Computed values

Within DFT (r2SCAN), a substitutional chlorine impurity at the selenium site (Cl<sub>Se</sub>) (next to 6 Pb) in lead tin selenide Pb<sub>2</sub>SnSe<sub>3</sub> in P-3m1 (1 in 12) is found to have a lattice parameter a of 4.340 Å, a unit cell dimension c of 10.63 Å, an avg. dopant–NN distance (6 neighbors) of 3.156 Å and a relative change in volume per atom of 0.403 %.
A 2D slab of niobium sulfide NbS<sub>2</sub> was studied in DFT (PBE), where its lattice parameter a equals 3.341 Å, its mean nearest-neighbour (NN) spacing equals 2.483 Å, its distance between the outermost atomic planes equals 3.126 Å and its Nb–neighbour distance averaged over the 6 closest atoms equals 2.483 Å.
Within DFT (PBEsol), a substitutional magnesium impurity at the indium site (Mg<sub>In</sub>) (next to 4 As) in As<sub>5</sub>Ga<sub>4</sub>In<sub>2</sub>Sb in Cm (16.7% Mg) is found to have a lattice parameter a of 15.45 Å, a lattice constant b of 4.047 Å, a unit cell dimension c of 10.04 Å, an avg. dopant–NN distance (4 neighbors) of 2.572 Å and a relative change in volume per atom of -0.915 %.
Within DFT (r2SCAN), a substitutional indium impurity at the silicon site (In<sub>Si</sub>) (10-fold site) in Ge<sub>2</sub>Si<sub>2</sub>TaTi in C2 (8.33% In) is found to have a lattice parameter a of 4.938 Å, a lattice constant b of 8.537 Å, a unit cell dimension c of 5.017 Å, an avg. dopant–NN distance (10 neighbors) of 2.819 Å and a relative change in volume per atom of 1.811 %.
Experimentally, LuTaO4 (phase not stated) has a density of 9.75 g/cm³. LuTaO4 in Pc was studied in DFT (LDA), where its lattice parameter a equals 5.103 Å, its lattice constant b equals 5.033 Å, its unit cell dimension c equals 5.454 Å, its crystal density equals 10.00 g/cm3, its mean nearest-neighbour (NN) spacing equals 1.942 Å and its angle β between the conventional lattice vectors a and c equals 95.42 deg.
A (11-20)-oriented slab of intermetallic HfSn (about 8 Å thick) was studied in DFT (PBEsol), where its lattice parameter a equals 5.232 Å, its lattice constant b equals 5.527 Å, its mean nearest-neighbour (NN) spacing equals 2.964 Å and its distance between the outermost atomic planes equals 6.504 Å.
A substitutional vanadium impurity at the titanium site in strontium titanium manganese oxide Sr<sub>2</sub>TiMnO<sub>6</sub> in P4/mmm (1 in 4) was studied in DFT (PBEsol) (remark: not the ground state), where its lattice parameter a equals 3.857 Å, its unit cell dimension c equals 7.601 Å, its avg. dopant–NN distance (6 neighbors) equals 1.877 Å and its relative change in volume per atom equals 0.082 %.
Within DFT (PBEsol), GaAlAsSb in R3m is found to have a lattice parameter a of 4.171 Å and a unit cell dimension c of 20.48 Å.
Within DFT (PBE), the hafnium tin oxide HfSnO<sub>4</sub> in Cmmm is found to have a lattice parameter a of 6.847 Å, a lattice constant b of 6.897 Å, a unit cell dimension c of 3.223 Å, a crystal density of 7.882 g/cm3, a mean nearest-neighbour (NN) spacing of 2.093 Å and a shortest interatomic distance of 2.086 Å.
Within DFT (PBE), the strontium zirconium aluminum germanide SrZrAl<sub>2</sub>Ge<sub>2</sub> in Imm2 is found to have a lattice parameter a of 4.133 Å, a lattice constant b of 4.247 Å, a unit cell dimension c of 14.64 Å, a crystal density of 4.885 g/cm3, a mean nearest-neighbour (NN) spacing of 2.646 Å and a shortest interatomic distance of 2.355 Å.
Within r2SCAN+D3(BJ), NbW3S8 in Pmm2 is found to have a lattice parameter a of 3.210 Å, a lattice constant b of 12.25 Å and a unit cell dimension c of 5.567 Å.
Within DFT (PBEsol), the scandium indium nitride Sc<sub>2</sub>InN<sub>3</sub> in Immm is found to have a lattice parameter a of 3.215 Å, a lattice constant b of 4.531 Å, a unit cell dimension c of 9.563 Å, a crystal density of 5.884 g/cm3, a mean nearest-neighbour (NN) spacing of 2.221 Å and a shortest interatomic distance of 2.199 Å.
Within DFT (PBEsol), CdZnSe2 in P3m1 is found to have a lattice parameter a of 4.126 Å, a unit cell dimension c of 6.837 Å, a crystal density of 5.531 g/cm3, a mean nearest-neighbour (NN) spacing of 2.492 Å and a shortest interatomic distance of 2.439 Å.
Within DFT (PBE), a substitutional ruthenium impurity at the niobium site (Ru<sub>Nb</sub>) (site 2 of 2) in sodium lithium niobium oxide NaLiNb<sub>2</sub>O<sub>6</sub> in R3 (1 in 8) is found to have a lattice parameter a of 5.379 Å, a unit cell dimension c of 13.90 Å, an avg. dopant–NN distance (3 neighbors) of 1.901 Å and a relative change in volume per atom of -1.222 %.
In experiments on GaSb (F-43m), a = 6.096 Å (300 K) and the density is 5.6 g/cm³ (zincblende, 300 K). Within DFT (PBE), the gallium antimonide GaSb is found to have a lattice parameter a of 6.215 Å, a crystal density of 5.297 g/cm3, a mean nearest-neighbour (NN) spacing of 2.691 Å and a Sb–neighbour distance averaged over the 4 closest atoms of 2.691 Å.
InGa2PAs2 in P3m1 was studied in DFT (r2SCAN), where its lattice parameter a equals 4.058 Å and its unit cell dimension c equals 9.994 Å.
A substitutional palladium impurity at the rhodium site (Pd<sub>Rh</sub>) in intermetallic RhCoAl<sub>2</sub> in P4/mmm (25% Pd) was studied in DFT (r2SCAN), where its lattice parameter a equals 2.916 Å, its unit cell dimension c equals 5.850 Å, its avg. dopant–NN distance (14 neighbors) equals 2.738 Å and its relative change in volume per atom equals 1.074 %.
Sb substituting for Sn in Sn3SiGe4 in P-43m (1 in 12) was studied in DFT (LDA), where its lattice parameter a equals 5.932 Å, its avg. dopant–NN distance (4 neighbors) equals 2.657 Å and its relative change in volume per atom equals 0.844 %.
Within DFT (r2SCAN), a lithium substitutional (Li<sub>La</sub>) in β-La (1 in 27) (remark: doubtful: the cells may differ in a second way, such as a distortion that only some of them made, so their differences needn't come from the stated change) is found to have a lattice parameter a of 5.258 Å, an avg. dopant–NN distance (12 neighbors) of 3.762 Å and a relative change in volume per atom of -0.961 %.
Within DFT (PBE), a substitutional titanium impurity at the yttrium site (Ti<sub>Y</sub>) (site 4 of 4) in yttrium scandium aluminum nitride Y<sub>2</sub>ScAlN<sub>4</sub> in R3m (25% Ti) is found to have a lattice parameter a of 3.204 Å, a unit cell dimension c of 62.74 Å, an avg. dopant–NN distance (6 neighbors) of 2.188 Å and a relative change in volume per atom of -5.970 %.
Within DFT (PBE), In substituting for Sn (site 2 of 3) in SnSiC2 in P3m1 (1 in 9) is found to have a lattice parameter a of 3.341 Å, a unit cell dimension c of 16.60 Å, an avg. dopant–NN distance (4 neighbors) of 2.183 Å and a relative change in volume per atom of 0.033 %.
As measured, LiGaO2 (Pna21) has a = 5.402, b = 6.372, c = 5.007 Å (orthorhombic wurtzite-like, 300 K, Pna21 setting, on the paper's own axes) and a density of 4.187 g/cm³ (orthorhombic, point group mm2, single crystal). Within DFT (PBEsol), the lithium gallium oxide LiGaO<sub>2</sub> in Pna2<sub>1</sub> is found to have a lattice parameter a of 5.401 Å, a lattice constant b of 6.370 Å, a unit cell dimension c of 5.016 Å, a crystal density of 4.182 g/cm3, a mean nearest-neighbour (NN) spacing of 1.879 Å and an O–neighbour distance averaged over the 4 closest atoms of 1.916 Å.
Within PBE+D3(BJ), a substitutional phosphorus impurity at the tellurium site (P<sub>Te</sub>) (site 4 of 6) in BiSb<sub>3</sub>Te<sub>6</sub> in Cm (1 in 18) is found to have a lattice parameter a of 7.381 Å, a lattice constant b of 4.259 Å, a unit cell dimension c of 20.08 Å, an avg. dopant–NN distance (3 neighbors) of 2.657 Å and a relative change in volume per atom of -2.349 %.
Within DFT (PBEsol), InGa3Al2P6 in Pmm2 is found to have a lattice parameter a of 3.901 Å, a lattice constant b of 11.71 Å and a unit cell dimension c of 5.524 Å.